First-principles data

With PET-OMat-S (machine-learned potential), we obtain for MnFe3Ga4 (space group P4/mmm) a volume of 12.4 Å³ per atom.
Calculations on Al1 In1 P1 Sb1 (space group Pm, #6) with r2SCAN yield a calculated smallest direct gap of 0.503 eV.
With r2SCAN, we obtain for Ga1 Ni5 P1 (space group P4/mmm, #123) a density of states within about 0.2 eV of the Fermi level of 0.168 states/eV per atom, a shear modulus (Hill average) of 99.85 GPa, a Young's modulus (Hill average) of 258.1 GPa, an elastic constant C11 of 314.9 GPa, an elastic constant C12 of 158.8 GPa and an elastic constant C13 of 149.8 GPa.
Calculations on Cd3 Ni2 Zr1 (space group P6/mmm, #191) with HSE06 yield a calculated band gap of 0.00 eV.
With PBEsol, we obtain for Ge3 Se1 Sn2 Te4 (space group Imm2, #44) (+1% equibiaxial strain in (001)) a calculated band gap of 0.00 eV.
Calculations on Co4 Rh1 S8 V1 (space group R3m, #160) with PBEsol yield a density of 5.232 g/cm³, a mean distance to the nearest neighbour of 2.166 Å, a lattice constant a of 6.725 Å, a lattice constant c of 15.71 Å and a mean distance from the Rh site to its 4 nearest neighbours of 2.166 Å.
Calculations on Ta4VPd (space group Amm2) (+3% uniaxial strain along [100]) with r2SCAN yield a volume of 16.8 Å³ per atom.
Calculations on F7 Na3 Ru1 (space group Cm, #8) (constrained to the Ag3RuF7 lattice) with HSE06 yield a calculated band gap of 2.51 eV.
With HSE06, we obtain for tin monosulfide (space group P6_3/mmc, #194) (external pressure of 1.5 GPa) (remark: doubtful: it includes the strain energy of another functional's geometry) an enthalpy relative to the rocksalt structure of 92.15 meV/atom.
With LDA, we obtain for HfRuSi (space group P-62m) a density of states within about 0.2 eV of the Fermi level of 0.431 states/eV per atom.
With LDA, we obtain for beta-tridymite silica (space group P6_3/mmc, #194) a calculated smallest direct gap of 5.322 eV. Measurements on SiO2 (P42/mnm) find an optical gap of 8.75 eV (single crystal, 290 K, optical absorption threshold).
Calculations on Ba1 Fe1 H1 O2 (space group P4/mmm, #123) with PBEsol yield a bulk modulus of 124 GPa.
Calculations on AgInAl5 (space group P4/mmm) with PET-MAD-S 1.6 (machine-learned potential) yield a bulk modulus of 70 GPa.
With PBEsol, we obtain for Al4 Ba1 O7 (space group C2/c, #15) (under uniaxial strain of +1.2% in the [001] direction) (remark: doubtful) a hole mass (harmonic mean over directions) of 1.801 m_e.
With evGW0@PBEsol, we obtain for W2Mo2SeTe7 (space group P3m1) (+2% uniaxial strain along [1-100], other dimensions held) a calculated smallest direct gap of 0.889 eV.
Calculations on Br2 Hf1 I4 In2 (space group C2/m, #12) (-1.5% equibiaxial strain in (100)) with HSE06 yield a calculated band gap of 2.73 eV.